NaSn(HPO4)F (Pnma): calculated and measured properties

Volume. Experiment gives 13.12 Å³/atom (diffraction). Calculations give 12.67 Å³/atom with r2SCAN+rVV10.